First-principles data

PBEsol gives the point defect Cd_In in rhombohedral intermetallic Ag6InAl (R-3, rhombohedral) (1 out of 4) a substitution energy E_sub of 0.1 eV. PBEsol+SOC predicts that L12 TiRh3 has a mean density of states in a window of roughly ±0.4 eV centred on E_F of 0.914 states/eV per atom. vdW-DF-cx gives rhombohedral Ti2CSb (R-3m, rhombohedral) (remark: doubtful: it includes the strain energy of another functional's geometry) a formation energy from the elements of -0.7 eV per atom. LDA predicts that the point defect Si_Ga in triclinic indium gallium aluminum arsenide (In2GaAl3As6) (P1, triclinic) (1 out of 4) (remark: doubtful: it includes the strain energy of another functional's geometry) has a substitution energy E_sub of 1.2 eV. MS-PBEl gives tetragonal cadmium tin phosphide (CdSnP2) (P-4m2, tetragonal) an average volume per atom of 26 Å^3/atom. r2SCAN+rVV10 predicts that W2TiMoTe8 (Pmm2) has a mean density of states in a window of roughly ±0.4 eV centred on E_F of 0.414 states/eV per atom. optB86b-vdW predicts that a (110) slab of tetragonal intermetallic FeCo2Pt (P4mm, tetragonal) (7.4-Å-thick slab) has a magnetization M of 1.6 μB/atom. r2SCAN predicts that Bi4Se4I3Cl (Pm) has a theoretical band gap of 1.8 eV. HSE06+D3 predicts that an atomically thin sheet of rhombohedral platinum sulfide (PtS2) (R-3m, rhombohedral) (3 monolayers) has an energy of cleavage of 0.3 J/m^2. HISS gives the (010) surface of Cd4HgS4Te (Cm) (8.4 Å film) an ionization potential (IP) of 6.5 eV. PBEsol predicts that the neutral point defect C_i in cubic hafnium aluminum nitride (Hf6Al2N) (Fm-3m, cubic) (36-atom cell, chemical potentials of the pure elements) has a defect formation energy of -0.7 eV. r2SCAN+SOC gives a (001) slab of orthorhombic intermetallic MgPd2 (Pnma, orthorhombic) (16.2-Å-thick slab) a theoretical band gap of 0.0 eV. HSE06 gives the neutral point defect V_B (site 1 of 2) in trigonal Ga2BP3 (P3m1, trigonal) (48-site supercell) (remark: doubtful) a theoretical widest DOS gap near the Fermi level E_F of 0.246 eV and a net spin magnetization integrated over the cell of 1 μ_B. PET-MAD-S 1.6 (machine-learned potential) predicts that tetragonal intermetallic Ti4Ru5Al (P4/mmm, tetragonal) has a C44 of 69.97 GPa and a Voigt-Reuss-Hill Poisson ratio ν_VRH of 0.258. PBEsol gives a (100) slab of monoclinic intermetallic Mn2Pd6Ag (C2/m, monoclinic) (16.4-Å-thick slab) (remark: not the ground state) a WF of 4.5 eV. DD-r2SCANH predicts that the point defect Si_Mo (4-fold site) in β′-MoO3 (P2_1/c, monoclinic) (1 out of 8) has a theoretical widest DOS gap near the Fermi level E_F of 2.455 eV, a theoretical energy gap between occupied and unoccupied states of 2.455 eV, a net spin magnetization integrated over the cell of 2 μ_B and a maximum local spin moment of 0.791 μ_B. Experimentally, undoped MoO3 (α, orthorhombic) has a band gap of 3.0 eV (bulk, approximate value). r2SCAN predicts that monoclinic Au4ZnHgGe2S8 (Pm, monoclinic) (remark: doubtful: the cell and its end members may not have kept one structure) has an E_mix (ref. Au2HgGeS4 and Au2ZnGeS4, both Pmn21) of 4.530 meV/atom. PET-OMAD-S (machine-learned potential) gives the point defect In_Hg (site 1 of 2) in tetragonal magnesium mercury selenide (MgHg3Se4) (I-42m, tetragonal) (1 out of 12) a substitution energy E_sub of -0.7 eV. HSE03 predicts that a (100) slab of tetragonal Cs2RhF4Cl2 (I4/mmm, tetragonal) (6.9-Å-thick slab) has a magnetization M of 0.1 μB/atom. LDA predicts that a (101) slab of tetragonal intermetallic NbPd (P4/mmm, tetragonal) (13.8-Å-thick slab) has a mean density of states in a window of roughly ±0.2 eV centred on E_F of 0.934 states/eV per atom. PBEsol gives the neutral point defect V_Zr (13-fold site) in monoclinic intermetallic Zr4Zn2In5 (P2/m, monoclinic) (33-atom cell, chemical potentials of the pure elements) a defect formation energy of 2.2 eV. HSE06 predicts that a (101) film of PtAl4Ge (about 14 Å thick (on the ordered crystal's own axes), with Tl for the outermost Al) has a WF of 3.9 eV. PBEsol predicts that hexagonal Hf3GeN2 (P6_3/mmc, hexagonal) has a mean density of states in a window of roughly ±0.4 eV centred on E_F of 0.308 states/eV per atom, a G_VRH of 111.0 GPa, a Young's modulus E in the Hill approximation of 282.9 GPa, a C11 of 341.4 GPa, a C12 of 127.0 GPa and a C13 of 155.2 GPa. PET-OMAD-S (machine-learned potential) gives a (010) slab of monoclinic rubidium gold copper telluride (Rb2AuCuTe2) (C2/m, monoclinic) (8.1-Å-thick slab) a surface energy γ of 0.3 J/m^2. HSE06 gives Y2CN2O2 (P-3m1) an average volume per atom of 14 Å^3/atom. HSE06 predicts that In substituting for Al in RuAl2 (Fddd) (1 in 32) has a theoretical widest DOS gap near the Fermi level E_F of 0.563 eV and a theoretical energy gap between occupied and unoccupied states of 0.563 eV. When undoped RuAl2 (Fddd) is measured, the band gap is 0.3 eV (polycrystal, 95% dense, Arrhenius fit of resistivity above 500 K). mBEEF gives the point defect Pd_Ru (site 3 of 7) in trigonal intermetallic Ru7Ir5 (P3m1, trigonal) (with 3.57% palladium) a mean density of states in a window of roughly ±0.4 eV centred on E_F of 0.882 states/eV per atom. PBEsol gives rhombohedral intermetallic Ba2Au3 (R-3m, rhombohedral) a formation energy from the elements of -0.7 eV per atom. PBEsol predicts that a neutral Al vacancy (site 4 of 5) in ScAl5N6 (P3m1) (48-atom cell) has a net spin magnetization integrated over the cell of 1 μ_B and a maximum local spin moment of 0.487 μ_B. MACE-MPA-0+D3(BJ) (machine-learned potential) gives a sheet of δ-GaSe (P63mc) (1 layer) a formation energy from the elements of -0.5 eV per atom. HSE06 gives tetragonal Zr4VCN4 (I4mm, tetragonal) (remark: doubtful: it includes the strain energy of another functional's geometry) a formation energy from the elements of -1.6 eV per atom. BEEF-vdW gives the point defect Fe_Si in ilmenite-type ZnSiO3 (R-3, rhombohedral) (1 out of 8) a net spin magnetization integrated over the cell of 1.999 μ_B and a maximum local spin moment of 1.727 μ_B.